{"compound": "rhombohedral PbSrPBr", "space_group": "R3m", "method": "N12", "hole effective mass (harmonic mean over directions) [m₀]": 0.796, "polycrystalline shear modulus in the Voigt-Reuss-Hill approximation [GPa]": 12.66, "Hill-averaged Young's modulus [GPa]": 31.64, "single-crystal elastic constant C11 [GPa]": 57.71, "single-crystal elastic constant C12 [GPa]": 15.87}
{"compound": "orthorhombic Sr₃Ru₂FeO₉", "space_group": "Cmcm", "method": "PBE+U", "enthalpy of formation [eV atom⁻¹]": -2.29}
{"compound": "tetragonal MgGa₆Al", "space_group": "P4/mmm", "system": "2.5 GPa", "method": "DFT (r2SCAN)", "remark": "doubtful: the k-mesh, or the interpolation on it, may be too coarse", "a-axis lattice constant [Å]": 3.981, "c [Å]": 8.488, "average distance from each atom to its closest neighbor [Å]": 2.815, "shortest bond length from Mg to its first coordination sphere [Å]": 2.815, "largest Mg–ligand distance in the first coordination shell [Å]": 2.930}
{"compound": "cubic ordered Rb₀.₅K₀.₅CuH₂", "space_group": "F4̄3m", "method": "RPA@r2SCAN", "enthalpy of formation [eV atom⁻¹]": -0.10}
{"compound": "monoclinic WPt₂Se₄STe", "space_group": "Cm", "method": "hybrid DFT (HSE06)", "average DOS within approximately ±0.2 eV of the Fermi level [states/eV per atom]": 0.231}
{"compound": "C12H12S4", "space_group": "P21/c", "system": "at 3 GPa", "measured": "C12H12S4 (P21/c) at ambient pressure: volume = 10.66 Å³/atom (296 K, diffraction)", "method": "r2SCAN+D3(BJ)", "volume per atom [Å^3/atom]": 8.8}
{"compound": "orthorhombic ZnSiSb₂", "space_group": "Pna2₁", "method": "TM", "remark": "doubtful: it includes the strain energy of another functional's geometry", "enthalpy of formation [eV atom⁻¹]": 0.12}
{"compound": "orthorhombic ordered Mg₀.₂₅Cd₀.₇₅O", "space_group": "Pmmm", "method": "hybrid DFT (HSE06)", "largest Cd–ligand distance in the first coordination shell [Å]": 2.430}
{"compound": "trigonal Li₂MgNi₃H₉", "space_group": "P3̄m1", "system": "+1.5% (0001) biaxial strain", "method": "TM", "average DOS within approximately ±0.4 eV of the Fermi level [states/eV per atom]": 0.144}
{"compound": "orthorhombic NbO₂ (niobium dioxide)", "space_group": "Fmm2", "method": "PBEsol+DMFT", "largest persistent d-electron local moment in the paramagnet [μB]": 0.197, "highest instantaneous on-site magnetic moment of the d electrons [μB]": 1.478, "quasiparticle mass renormalisation": 1.172}
{"compound": "monoclinic CuGaSTe", "space_group": "Cc", "method": "DFT (r2SCAN)", "volume per atom [Å^3/atom]": 22.6}
{"compound": "monoclinic benzene (C₆H₆)", "system": "+3% (001) biaxial strain", "measured": "unstrained C6H6 (P21/c): volume = 8.51 Å³/atom (296 K, diffraction)", "method": "r2SCAN+D3(BJ)", "volume per atom [Å^3/atom]": 9.5}
{"compound": "monoclinic ordered MnClBr₀.₅I₀.₅", "space_group": "Cm", "system": "parallel spins", "method": "hybrid DFT (HSE06)", "computed bandgap energy [eV]": 2.84}
{"compound": "triclinic Ag₂HgBr₂I₂", "space_group": "P1", "method": "DFT-LDA", "hole effective mass (harmonic mean over directions) [m₀]": 0.382}
{"compound": "trigonal MgMnTeO₆", "space_group": "P312", "system": "4 GPa", "method": "hybrid DFT (HSE06)", "remark": "not the ground state", "magnetic moment [μB/atom]": 0.33}
{"compound": "tetragonal silver indium selenide", "system": "under uniaxial strain of +2.4% in the [001] direction", "measured": "unstrained AgInSe2 (chalcopyrite, I-42d): band gap = 1.22 eV (300 K, optical absorption)", "method": "rSCAN", "computed bandgap energy [eV]": 0.36}
{"compound": "TaMnNi2", "space_group": "I4/mmm", "method": "BEEF-vdW", "volume per atom [Å^3/atom]": 12.9}
{"compound": "tetragonal ZrPt₆Al", "space_group": "P4/mmm", "method": "DFT (PBEsol)", "B0 [GPa]": 250}
{"compound": "tetragonal CuAl₃P₂Se₂", "space_group": "P4̄m2", "method": "PBEsol+U+SOC", "electron effective mass [m₀]": 0.42}
{"compound": "trigonal ordered CdSe₀.₅Te₀.₅", "space_group": "P3m1", "system": "+3% [0001]/[112̄0] shear strain", "method": "DFT (r2SCAN)", "energy relative to the unstrained structure [meV per atom]": 1.070, "tangential stress [GPa]": 0.357}
{"compound": "monoclinic Zr₂Ta₂NbNi", "space_group": "C2/m", "method": "DFT (r2SCAN)", "density [g/cm3]": 10.28, "average distance from each atom to its closest neighbor [Å]": 2.834, "a-axis lattice constant [Å]": 9.257, "lattice parameter b [Å]": 5.475, "c [Å]": 5.388, "angle between the a and c axes of the conventional cell [°]": 124.6}
{"compound": "TaNi7", "space_group": "C2/m", "system": "spins ferromagnetic", "method": "vdW-DF2", "average DOS within approximately ±0.4 eV of the Fermi level [states/eV per atom]": 1.352, "spin polarization near the Fermi level [%]": -11.11}
{"compound": "monoclinic Ir₃Ni₃Cu", "space_group": "Cm", "method": "DFT (r2SCAN)", "computed bandgap energy [eV]": 0.00}
{"compound": "tetragonal Nb₅MnRh₄", "space_group": "P4/mmm", "method": "DFT (r2SCAN)", "a-axis lattice constant [Å]": 2.900, "c [Å]": 18.32, "density [g/cm3]": 10.04, "average distance from each atom to its closest neighbor [Å]": 2.727}